Calculated properties

1. TiVFe2 (P4/mmm), Sc substituting for Ti, under +1% of biaxial strain in the (001) plane, 12.5% Sc: DFT-PBEsol a 2.893 angstrom, lattice parameter c 5.775 angstrom, average nearest-neighbor distance at the 8-coordinate dopant site 2.597 angstrom, change in average atomic volume 0.675 %
2. alpha-GeSe (Pnma), 2D sheet, 3 ML: DFT (LDA) theoretical VBM–CBM gap 0.85 eV [expt.: GeSe (Pnma): band gap = 1.26 eV (nanostructure, 4 layers, diffuse reflectance)]